At the GGA-PBEsol level, WMo (Cmme) (-1.6% biaxial strain in the (001) plane) (remark: without LO-TO splitting) shows a highest-frequency Γ mode without LO–TO splitting of 255 cm-1.

At the PET-OMAD-S (machine-learned potential) level, AlCN₂ (P6₃/mmc) (remark: without LO-TO splitting) shows a highest-frequency Γ mode without LO–TO splitting of 1878 cm-1.

According to PET-MAD-S 1.6 (machine-learned potential), Hf₃Si₃P₈ (Imm2) (remark: without LO-TO splitting) has a highest-frequency Γ mode without LO–TO splitting of 505 cm-1.

At the GGA-PBE level, tungsten monophosphide (P6̄m2) (remark: without LO-TO splitting) shows a highest-frequency Γ mode without LO–TO splitting of 393 cm-1.

According to PET-MAD-S 1.6 (machine-learned potential), Li₃Os₄Si₃ (C2/m) (remark: without LO-TO splitting) has a highest-frequency Γ mode without LO–TO splitting of 567 cm-1.

At the GGA-PBE level, B1 yttrium(III) phosphide (remark: without LO-TO splitting) shows a highest-frequency Γ mode without LO–TO splitting of 239 cm-1.

At the PBEsol+D3(BJ) level, ordered CdS₀.₅Se₀.₅ (P6̄m2) (-1.2% biaxial strain in the (0001) plane) (remark: without LO-TO splitting) shows a highest-frequency Γ mode without LO–TO splitting of 234 cm-1.

According to GGA-PBEsol, zinc-blende InP (F-43m) (remark: without LO-TO splitting) has a highest-frequency Γ mode without LO–TO splitting of 296 cm-1. Experimentally, it has a highest zone-centre phonon of 308.2 cm⁻¹ (zincblende, 4.2 K, quoted from earlier work).